First-principles data

PET-OMat-S (machine-learned potential) run on Zr6MnIn2 (P-62m) finished: bulk modulus = 92 GPa
HSE06 run on ordered Hg0.25Zn0.75Te (Pmm2), Al-for-Zn substitution (site 1 of 2), substitution level 1/12 finished: theoretical widest gap near the Fermi level = 1.306 eV, theoretical gap between filled and empty levels = 0.000 eV
r2SCAN run on Mg2MnI6, neutral vacancy on the I sublattice in a sheet, 36 atoms per supercell, pure elements as reference finished: defect formation energy = 3.58 eV
PBEsol+D3(BJ) run on Ca3Au2Zn2Sb4 (P-3m1) finished: density of states within about 0.4 eV of the Fermi level = 0.130 states/eV per atom
PBEsol run on BaMg4Ge3 (P4/mmm), neutral Ge vacancy (8-fold site), 32-atom cell, from the pure elements finished: defect formation energy = 2.14 eV
r2SCAN run on AuGeAs2 (I-42d), Cu-for-Au substitution, substitution level 1/8 finished: lattice constant a = 5.807 Å, lattice constant c = 11.10 Å, mean distance from the doped site to its 4 nearest neighbours = 2.378 Å, change in volume per atom = -1.340 %
HSE12s run on Fe6PdNi5 (Cmmm), (010) surface, 5.3 Å film (remark: doubtful: it includes the strain energy of another functional's geometry) finished: surface energy = 1.38 J/m2
PBEsol run on C15 TaV2 (Fd-3m) finished: lattice constant a = 7.050 Å; vs measured: a = 7.16 Å (diffraction)
PBEsol run on W2Mo7Pt3 (Pm) finished: lattice constant a = 5.565 Å, lattice constant b = 3.918 Å, lattice constant c = 8.795 Å
PBEsol run on zinc aluminate spinel, Sb-for-Al substitution, substitution level 1/16 finished: theoretical widest gap near the Fermi level = 2.058 eV, theoretical gap between filled and empty levels = 2.058 eV
PBEsol run on Ba2ZnSn (Fm-3m), (1 1 0) face, slab thickness = 8.7 Å (remark: doubtful) finished: work function = 2.89 eV
r2SCAN run on ordered Ba2VSe2.5S1.5 (P1) finished: density of states within about 0.4 eV of the Fermi level = 0.269 states/eV per atom, spin polarisation near the Fermi level = 99.55 %, largest spin moment on one atom = 1.046 μB, energy of mixing from Ba2VS4 and Ba2VSe4 in the P21/m structure = -9.359 meV/atom
r2SCAN run on Rb2NaMnH6 (P-3m1), neutral vacancy on the Rb sublattice, supercell size: 60 atoms finished: net spin moment of the cell = 13 μB
PBEsol run on CoAuSn6 (R-3), Ni substituting for Co, 1 in 4 finished: density of states within about 0.4 eV of the Fermi level = 0.473 states/eV per atom
r²SCAN+rVV10 run on chalcopyrite silver aluminum sulfide, Ni-for-Ag substitution, substitution level 1/8 finished: theoretical widest gap near the Fermi level = 1.083 eV, theoretical gap between filled and empty levels = 1.083 eV; vs measured: undoped AgAlS2 (I-42d): band gap = 3.13 eV (single crystal, room-temperature gap)
r2SCAN run on Pd3Cu5 (Cmmm), neutral vacancy on the Cu sublattice (site 2 of 3), supercell size: 32 atoms finished: mean outward shift of the defect site's first shell of neighbours = -0.021 Å, largest shift of a host atom = 0.106 Å